Relaxed structures from a DFT study of interstitial Mo in ZnO (P63mc)

They can include metastable forms and reference structures, such as a clean host or a free molecule. Learned potentials proposed many of the starting structures, and made any amorphous part.

A periodic cell (MoO36Zn36, charge +6), relaxed in r2SCAN with forces of up to 0.19 eV/Å left:
73
Lattice="9.7064 0 0 4.8532 8.406 0 0 0 10.4233" pbc="T T T"
Zn 4.958 4.776 0
O 3.206 2.1 1.348
Zn 3.226 0.266 1.779
O 6.451 1.875 1.926
O 9.704 1.879 1.925
O 8.074 4.585 1.885
O 4.851 4.685 1.931
O 11.296 4.688 1.929
O 6.537 7.547 1.986
O 9.618 7.549 1.98
O 12.926 7.507 1.952
Zn 8.08 0.974 2.549
Zn 3.217 3.835 2.538
Zn 6.447 3.729 2.598
Zn 9.696 3.732 2.598
Zn 4.757 6.496 2.606
Zn 11.388 6.494 2.607
Zn 8.072 6.251 2.747
Zn 0.997 0.72 2.988
Zn 5.459 0.712 2.992
O 8.082 0.981 4.516
O 3.228 3.759 4.507
O 6.473 3.772 4.543
O 9.691 3.772 4.544
O 4.851 6.606 4.53
O 11.312 6.606 4.534
O 8.081 6.537 4.614
O 1.589 0.933 4.767
O 4.867 0.929 4.77
Zn 3.229 1.902 4.866
Zn 4.881 4.726 5.126
Zn 11.286 4.726 5.128
Zn 12.937 7.531 5.191
Zn 6.567 1.983 5.272
Zn 9.6 1.984 5.272
Zn 8.083 4.655 5.258
Zn 6.47 7.376 5.287
Zn 9.694 7.371 5.291
O 4.872 4.711 7.103
O 11.279 4.707 7.106
O 12.923 7.51 7.144
O 6.473 1.916 7.215
O 9.663 1.917 7.216
O 8.074 4.695 7.206
O 6.47 7.463 7.243
O 9.67 7.46 7.247
Zn 1.512 0.911 7.533
Zn 4.915 0.91 7.52
Zn 3.224 3.9 7.487
Zn 8.067 0.93 7.819
O 3.217 1.924 7.842
Zn 6.457 3.788 7.789
Zn 9.688 3.788 7.79
Zn 8.067 6.519 7.847
Zn 4.795 6.562 7.763
Zn 11.345 6.558 7.761
O 3.239 3.788 9.736
O 4.806 6.571 9.749
O 11.358 6.574 9.745
O 1.688 1.003 9.831
O 4.752 1.025 9.839
O 8.079 0.955 9.785
O 6.441 3.757 9.758
O 9.729 3.755 9.758
O 8.082 6.603 9.848
Mo 3.217 1.99 9.887
Zn 8.086 4.672 10.35
Zn 9.607 1.947 10.406
Zn 6.557 1.951 10.408
Zn 11.211 4.777 10.42
Zn 6.4 7.365 10.363
Zn 9.764 7.362 10.361
Zn 12.935 7.517 10.41
